Calculated properties

When scandium sesquitelluride [Immm, No. 71] (at 300 kelvin) is calculated with r²SCAN+rVV10, the κ_lat (a axis) is 6.6 W/mK, the lattice thermal conductivity along [010] is 6.3 W/mK and the lattice thermal conductivity along [001] is 3.0 W/mK.

When the magnesium manganese indium oxide MgMnInO4 [P4122, No. 91] (at 600 kelvin) is calculated with r²SCAN+U, the κ_lat (a axis) is 5.8 W/mK, the lattice thermal conductivity along [010] is 5.8 W/mK and the lattice thermal conductivity along [001] is 5.1 W/mK.

We ran r²SCAN on the copper oxide Cu8O7 [Cm, No. 8] (at 600 kelvin) and found that its κ_lat (a axis) is 3.6 W/mK, its lattice thermal conductivity along [010] is 5.5 W/mK and its lattice thermal conductivity along [001] is 3.4 W/mK.

We ran r²SCAN on the magnesium platinum fluoride MgPtF6 [R-3, No. 148] (at 300 kelvin) and found that its κ_lat (a axis) is 9.1 W/mK, its lattice thermal conductivity along [010] is 9.1 W/mK and its lattice thermal conductivity along [001] is 13 W/mK.

We ran r²SCAN on the zirconium titanium palladium antimonide Zr2TiPd4Sb4 [I-42m, No. 121] (at 600 kelvin) and found that its κph is 4.0 W/mK, its isotopically pure lattice thermal conductivity is 4.0 W/mK, its lattice thermal conductivity at a grain size of 100 nm is 2.5 W/mK, its thermal diffusivity α (lattice only) is 2.2 mm²/s, its constant-volume volumetric heat capacity ρc_v is 1.83 MJ/(m³ K) and its specific-heat-weighted anharmonic phonon linewidth in percent of frequency is 1.2.

We ran r²SCAN+rVV10 on CsYbSe2 [P63/mmc] (at 300 K) and found that its κph is 2.7 W/mK, its isotopically pure lattice thermal conductivity is 2.8 W/mK, its lattice thermal conductivity at a grain size of 100 nm is 2.0 W/mK, its thermal diffusivity α (lattice only) is 2.1 mm²/s, its constant-volume volumetric heat capacity ρc_v is 1.29 MJ/(m³ K) and its specific-heat-weighted anharmonic phonon linewidth in percent of frequency is 1.3.

We ran r²SCAN+U on the barium calcium iron oxide Ba3CaFe2O9 [P63/mmc, No. 194] (at 600 kelvin) and found that its κph is 1.5 W/mK, its isotopically pure lattice thermal conductivity is 1.6 W/mK, its lattice thermal conductivity at a grain size of 100 nm is 1.4 W/mK, its thermal diffusivity α (lattice only) is 0.55 mm²/s, its constant-volume volumetric heat capacity ρc_v is 2.82 MJ/(m³ K) and its specific-heat-weighted anharmonic phonon linewidth in percent of frequency is 4.7.

When the barium magnesium gallium phosphide Ba2MgGa2P4 [C2/m, No. 12] (at 300 kelvin) is calculated with r²SCAN, the κph is 1.8 W/mK, the isotopically pure lattice thermal conductivity is 1.8 W/mK, the lattice thermal conductivity at a grain size of 100 nm is 1.3 W/mK, the thermal diffusivity α (lattice only) is 1.1 mm²/s, the constant-volume volumetric heat capacity ρc_v is 1.62 MJ/(m³ K) and the specific-heat-weighted anharmonic phonon linewidth in percent of frequency is 4.3.

We ran r²SCAN+rVV10 on HgCdTe2 [Pnma] (at 300 K) and found that its κ_lat (a axis) is 0.21 W/mK, its lattice thermal conductivity along [010] is 0.69 W/mK and its lattice thermal conductivity along [001] is 0.17 W/mK.

When Ca2BiO2(AsO4) [Cmc21] (at 300 K) is calculated with r²SCAN, the κ_lat (a axis) is 1.7 W/mK, the lattice thermal conductivity along [010] is 1.0 W/mK and the lattice thermal conductivity along [001] is 2.6 W/mK.

We ran r²SCAN on marcasite iron ditelluride (at 300 kelvin) and found that its κ_lat (a axis) is 19 W/mK, its lattice thermal conductivity along [010] is 18 W/mK and its lattice thermal conductivity along [001] is 18 W/mK. When it is measured, the thermal conductivity is 3.36 W/(m K) (polycrystal, 300 K, measured total).

When the barium iron oxide BaFe4O7 [P63/m, No. 176] (at 300 kelvin) is calculated with r²SCAN+U, the κph is 4.1 W/mK, the isotopically pure lattice thermal conductivity is 4.2 W/mK, the lattice thermal conductivity at a grain size of 100 nm is 2.8 W/mK, the thermal diffusivity α (lattice only) is 1.7 mm²/s, the constant-volume volumetric heat capacity ρc_v is 2.44 MJ/(m³ K) and the specific-heat-weighted anharmonic phonon linewidth in percent of frequency is 2.5.

We ran r²SCAN on La2O2(SO4) [C2/c] (at 300 K) and found that its κ_lat (a axis) is 2.3 W/mK, its lattice thermal conductivity along [010] is 4.1 W/mK and its lattice thermal conductivity along [001] is 4.0 W/mK.

We ran r²SCAN on YLaO2Se [P21/m, No. 11] (at 600 kelvin) and found that its κph is 2.8 W/mK, its isotopically pure lattice thermal conductivity is 2.9 W/mK, its lattice thermal conductivity at a grain size of 100 nm is 2.3 W/mK, its thermal diffusivity α (lattice only) is 1.4 mm²/s, its constant-volume volumetric heat capacity ρc_v is 1.96 MJ/(m³ K) and its specific-heat-weighted anharmonic phonon linewidth in percent of frequency is 3.8.

We ran r²SCAN+rVV10 on the gallium rhodium selenide GaRhSe3 [Pnma, No. 62] (at 600 kelvin) and found that its κph is 4.9 W/mK, its isotopically pure lattice thermal conductivity is 5.0 W/mK, its lattice thermal conductivity at a grain size of 100 nm is 3.3 W/mK, its thermal diffusivity α (lattice only) is 2.9 mm²/s, its constant-volume volumetric heat capacity ρc_v is 1.73 MJ/(m³ K) and its specific-heat-weighted anharmonic phonon linewidth in percent of frequency is 1.4.

We ran r²SCAN on BeNa2GeO4 [P21/c, No. 14] (at 300 kelvin) and found that its κ_lat (a axis) is 4.2 W/mK, its lattice thermal conductivity along [010] is 3.7 W/mK and its lattice thermal conductivity along [001] is 3.2 W/mK.

We ran r²SCAN+rVV10 on the barium dysprosium copper telluride BaDyCuTe3 [Cmcm, No. 63] (at 600 kelvin) and found that its κph is 0.81 W/mK, its isotopically pure lattice thermal conductivity is 0.81 W/mK, its lattice thermal conductivity at a grain size of 100 nm is 0.71 W/mK, its thermal diffusivity α (lattice only) is 0.60 mm²/s, its constant-volume volumetric heat capacity ρc_v is 1.34 MJ/(m³ K) and its specific-heat-weighted anharmonic phonon linewidth in percent of frequency is 6.3.

We ran r²SCAN+U on the gallium molybdenum oxide GaMoO4 [I41md, No. 109] (at 300 kelvin) and found that its κph is 12 W/mK, its isotopically pure lattice thermal conductivity is 12 W/mK, its lattice thermal conductivity at a grain size of 100 nm is 7.6 W/mK, its thermal diffusivity α (lattice only) is 4.2 mm²/s, its constant-volume volumetric heat capacity ρc_v is 2.87 MJ/(m³ K) and its specific-heat-weighted anharmonic phonon linewidth in percent of frequency is 1.7.

We ran r²SCAN on Zr2RuPtBi2 intermetallic [I-42d, No. 122] (at 600 kelvin) and found that its κ_lat (a axis) is 4.2 W/mK, its lattice thermal conductivity along [010] is 4.2 W/mK and its lattice thermal conductivity along [001] is 4.0 W/mK.

When MnO5Se [C2/c, No. 15] (at 300 kelvin) is calculated with r²SCAN+U, the κph is 8.1 W/mK, the isotopically pure lattice thermal conductivity is 8.1 W/mK, the lattice thermal conductivity at a grain size of 100 nm is 5.7 W/mK, the thermal diffusivity α (lattice only) is 3.3 mm²/s, the constant-volume volumetric heat capacity ρc_v is 2.45 MJ/(m³ K) and the specific-heat-weighted anharmonic phonon linewidth in percent of frequency is 1.7.

When the lanthanum manganese titanium oxide La2MnTiO6 [P21/c, No. 14] (at 300 kelvin) is calculated with r²SCAN+U, the κ_lat (a axis) is 3.7 W/mK, the lattice thermal conductivity along [010] is 2.8 W/mK and the lattice thermal conductivity along [001] is 3.9 W/mK.

When CaNiGe2O6 [C2/c] (at 600 K) is calculated with r²SCAN+U, the κ_lat (a axis) is 2.8 W/mK, the lattice thermal conductivity along [010] is 2.5 W/mK and the lattice thermal conductivity along [001] is 3.8 W/mK.

We ran r²SCAN+rVV10 on CdAg2GeTe3Se [Cm, No. 8] (at 300 kelvin) and found that its κ_lat (a axis) is 0.63 W/mK, its lattice thermal conductivity along [010] is 0.63 W/mK and its lattice thermal conductivity along [001] is 0.49 W/mK.

We ran r²SCAN+rVV10 on bismuth tellurium iodide [P3m1, No. 156] (at 300 kelvin) and found that its κ_lat (a axis) is 3.1 W/mK, its lattice thermal conductivity along [010] is 3.1 W/mK and its lattice thermal conductivity along [001] is 0.76 W/mK. Experimentally, BiTeI (P3m1) has a thermal conductivity of 0.86 W/(m K) (in the basal plane, 295 K, less the electrons' part) and a thermal conductivity of 1 W/(m K) (polycrystal, 300 K, less the electrons' part, laser flash with Dulong-Petit heat capacity).